First-principles data

PBE+D3 predicts that the (100) surface of caesium lead bromide [I4/mcm] (d_slab = 4.1 Å) has an ionization energy of 5.67 eV. Experimentally, CsPbBr3 (orthorhombic perovskite, Pnma) has an ionisation energy of 6.53 eV (film, UPS with fitted band onset).
revPBE+D3(BJ) gives the (010) surface of alpha-PbO2-type SnO2 [Pbcn] (5.8 Å film) an ionization energy of 7.21 eV. In the lab, SnO2 (P42/mnm) shows an ionisation energy of 8.6 eV.
HSEsol predicts that the (0001) surface of 4H-germanium (H-terminated 6.6 Å slab) has an ionization energy of 5.03 eV.
HSE06@PBE gives a sheet of 3R-MoS2 [R3m] (2 layers) (remark: doubtful) an ionization energy of 5.54 eV. When MoS2 (2H monolayer, P63/mmc) is measured, the ionisation energy is 6.02 eV (monolayer, UPS).
PBEsol predicts that the (110) surface of zirconium(IV) silicate [I4₁/amd] (d_slab = 9.4 Å) has an ionization energy of 7.84 eV.
HSE06@PBE gives the (001) surface of Na₅Cl₃Br₂ [C2/m] (d_slab = 12.8 Å) an ionization energy of 7.46 eV.
HSE06 gives the (110) surface of zinc-blende HgSe [F-43m] (6.6 Å film) an ionization energy of 5.87 eV. Experiment gives HgSe (F-43m) an ionisation energy of 5.8 eV (photoelectric threshold).
PBE gives the (100) surface of LaZnSbO [P4/nmm] (d_slab = 8.5 Å) an ionization energy of 3.00 eV.
HSE06 predicts that an Al-for-Ge substitution in a sheet of SnGeS₄ (25% Al doping) (remark: doubtful) has an ionization energy of 7.09 eV.
revPBE predicts that the (100) surface of α-PbO2-type germanium(IV) oxide (d_slab = 8.8 Å) has an ionization energy of 8.24 eV.
HSEsol gives a (100) surface slab of Ba₂SnPbO₆ (slab thickness of about 9 Å) an ionization energy of 6.96 eV.
PW91 predicts that the (110) surface of LaVN₂F₂ [Imma] (d_slab = 5.3 Å) has an ionization energy of 5.24 eV.
PBEsol gives the (100) surface of SiGeO₄ [P2₁] (d_slab = 8.8 Å) an ionization energy of 7.07 eV.
r2SCAN gives the (010) surface of InAlB2Sb4 [Cm] (8.1 Å film) an ionization energy of 4.84 eV.
LDA predicts that an isolated sheet of 4H-stannic sulfide [P6₃mc] (number of layers: 1) has an ionization energy of 6.92 eV. As measured, SnS2 (P-3m1) has an ionisation energy of 6.44 eV (single crystal, 300 K, slight surface contamination, possible band bending, XPS).
PBE+D3(BJ) gives an isolated sheet of HfSn₃Se₈ [P-3m1] (N = 3 layers) an ionization energy of 5.96 eV.
HSE06@PBE gives the (010) surface of BeZnSTe [Cm] (d_slab = 9.7 Å) an ionization energy of 6.15 eV.
PBE gives the (11-20) surface of Sn₂GeSi [R3m] (H-terminated 6.5 Å slab) an ionization energy of 4.74 eV.
PBEsol predicts that the (11-20) surface of SnSi₃ [P3m1] (H-terminated 10.0 Å slab) has an ionization energy of 4.55 eV.
optB88-vdW gives the (010) surface of YScInN₃ [Imm2] (d_slab = 9.4 Å) an ionization energy of 4.15 eV.
HSE06 predicts that the (110) surface of ScInN₂ [P4/mmm] (d_slab = 9.1 Å) has an ionization energy of 4.25 eV.
rev-vdW-DF2 gives an isolated sheet of Ni₂Cl₃Br [C2/m] (number of layers: 1) an ionization energy of 6.39 eV.
PBE gives the (11-20) surface of Mg2CdZnO4 [R3m] (7.8 Å film) an ionization energy of 5.81 eV.
PBE predicts that the (11-20) surface of BaAg₂S₂ [P-3m1] (d_slab = 4.3 Å) has an ionization energy of 3.89 eV.